MgLa2Ge2 (P4/mbm): theory against experiment

Lattice constant c: expt.: 4.486 Å (powder X-ray diffraction) | calculated: DFT (r2SCAN) 4.51 Å; DFT (PBEsol) 4.448 Å
Lattice constant a: expt.: 7.591 Å (powder X-ray diffraction) | calculated: DFT (PBEsol) 7.52 Å; DFT (r2SCAN) 7.614 Å